formula, space group, system, method, result, measured
BaSr3Pt2I2, "Pm, No. 6", -, WC, mean density of states in a window of roughly ±0.4 eV centred on EF 0.430 states/eV per atom, -
SiSn, "P-6m2, No. 187", "+1.6% biaxial strain parallel to (0001), zero out-of-plane strain", PBEsol, strain energy 6.128 meV per atom; half-trace of the in-plane stress tensor (compression negative) 2.205 GPa, -
B3 aluminum arsenide, -, under biaxial strain of +0.75% in the (110) plane, GFN1-xTB (tight binding), V/N 21.9 A^3/atom, unstrained AlAs (F-43m): volume 22.67 Å³/atom (diffraction)
1T-PtSe2, P-3m1, on the lattice of CrSe2, HSE06, computed smallest direct gap 1.238 eV, -
Mg3ZnO4, "P-6m2, No. 187", uniaxial [11-20] strain of +3%, vdW-DF-cx, strain energy 2.056 meV per atom; uniaxial stress σ (positive in tension) 1.884 GPa, -
Ga3AlPAs3, "P3m1, No. 156", under biaxial strain of -1% in the (0001) plane, PBEsol, computed smallest direct gap 0.942 eV, -
dititanium nitride, "Pmmn, No. 59", fixed Mo2N cell, PBEsol, computed VBM–CBM gap 0.00 eV, -
scheelite-type zirconium silicate, -, -, r2SCAN, a-axis length 4.738 Å; lattice parameter c 10.53 Å; theoretical density 5.147 g/cm^3; mean nearest-neighbour distance 1.732 Å, "a = 4.734, c = 10.481 Å (scheelite, quenched from high pressure, X-ray diffraction), density 5.19 g/cm³ (scheelite type)"
silver thiophosphate, "Pmn21, No. 31", under biaxial strain of +0.5% in the (001) plane, PBEsol, strain energy 0.261 meV per atom; half-trace of the in-plane stress tensor (compression negative) 0.400 GPa, -
BaAg2GeSi, "Fmm2, No. 42", -, HSE12s, V/N 22.6 A^3/atom, -
Na3Au3H4F2, "Cm, No. 8", -, HISS, computed smallest direct gap 3.354 eV, -
lanthanum dibromide, "R3m, No. 160", "+2.4% biaxial strain parallel to (0001), zero out-of-plane strain", HSE06+D3(BJ), average electron speed at the Fermi level 1.470 10⁵ m/s; strain energy 7.988 meV per atom; half-trace of the in-plane stress tensor (compression negative) 1.587 GPa, -
Cs2PtI2Br2, "Pmm2, No. 25", -, r2SCAN, computed smallest direct gap 1.815 eV, -
Hf3Ru2Cu, "P4/mmm, No. 123", -, r2SCAN, lowest zone-centre optic mode frequency (negative when imaginary) 69.59 cm^-1, -
PdPt2Bi2, "R-3m, No. 166", under biaxial strain of -2% in the (0001) plane, OFR2, mean density of states in a window of roughly ±0.2 eV centred on EF 0.426 states/eV per atom; strain energy 8.615 meV per atom; half-trace of the in-plane stress tensor (compression negative) -3.226 GPa, -
ScYAl2N4, P2/m, -, PBEsol, computed smallest direct gap 0.592 eV, -